With LDA, we obtain for Sn2PtIrNb2 [R3m] an atomic volume of 19.5 Å³ per atom.
With r²SCAN+rVV10, we obtain for InLuNa2O4 [R-3m] an atomic volume of 12.6 Å³ per atom.
With PBEsol, we obtain for Pb3Zr5Te [P6_3/mcm] an atomic volume of 22.6 Å³ per atom.
In experiments on InS (Pnnm), the volume is 23.29 Å³/atom (diffraction). Calculations on orthorhombic InS [Pnnm] with optB86b-vdW yield an atomic volume of 23.6 Å³ per atom.